Task: estimate the rVV10 result for PtSeTe [P-3m1, No. 164] (-1.5% uniaxial strain along [1-100]).
Answer: mean atomic volume 23.9 Å³ per atom

Task: estimate the HSE06 result for Ba2AuAlO4 [P4/mmm, No. 123].
Answer: calculated bandgap energy 2.98 eV

Q: What does HSE06 give for germanium disulfide [Pnnm, No. 58]?
A: The density ρ is 3.392 g cm⁻³, the mean nearest-neighbour distance is 2.279 angstrom, the lattice constant a is 5.081 angstrom, the lattice constant b is 6.569 angstrom, the cell length c is 4.011 angstrom and the average distance from the Ge site to its 6 nearest neighbors is 2.744 angstrom.
In the lab, GeS2 (orthorhombic, Fdd2) shows a density of 3.01 g/cm³.

Task: estimate the N12 result for MgCd2STe2 [P3m1, No. 156].
Answer: harmonic average of the effective mass of holes over crystal directions 0.243 m0, Hill-averaged shear modulus G_H 15.74 GPa, polycrystalline Young's modulus (Hill) 42.02 GPa, elastic stiffness c11 66.58 GPa and elastic stiffness c12 30.61 GPa

Q: What does r²SCAN+D3(BJ) give for ordered MgSn0.5Si0.5N2 [I-42m, No. 121] (-4.5% uniaxial strain along [100], other dimensions held)?
A: The lowest Γ-point phonon frequency excluding acoustic modes (imaginary reported as negative) is 202.0 cm⁻¹, the mean clamped-ion dielectric constant is 4.786 and the directionally averaged long-wavelength refractive index is 2.188.

Q: What does PBEsol give for Rh3CuIn4 [P4/mmm]?
A: The E_form is -0.30 eV per atom.

Task: estimate the HSE12s result for B6N2P2SbAs [P1, No. 1].
Answer: calculated minimum direct band gap 1.569 eV

Task: estimate the PBEsol result for ordered Ga1.5Al0.5NP [P3m1, No. 156].
Answer: calculated bandgap energy 0.00 eV

Q: What does PBEsol give for Cs2KOBr [P4/mmm, No. 123]?
A: The electron effective mass m* is 0.34 m0.

Q: What does PET-MAD-S 1.6 (machine-learned potential) give for zinc sulfide [P3m1, No. 156] (+2% biaxial strain in the (10-10) plane, other dimensions held)?
A: The strain energy per atom is 8.363 meV per atom and the direction-averaged in-plane stress σ_ip (positive for tension) is 3.261 GPa.

Q: What does PBEsol give for In3Sn [Pm-3m]?
A: The free-carrier plasma energy averaged over all directions is 10.00 eV and the direction-averaged ρλ is 7.125 10⁻¹⁶ Ω m².

Q: What does SevenNet-l3i5 (machine-learned potential) give for L12 Pt3In [Pm-3m, No. 221]?
A: The mean atomic volume is 16.7 Å³ per atom.
Measurements on it find a volume of 15.86 Å³/atom (diffraction).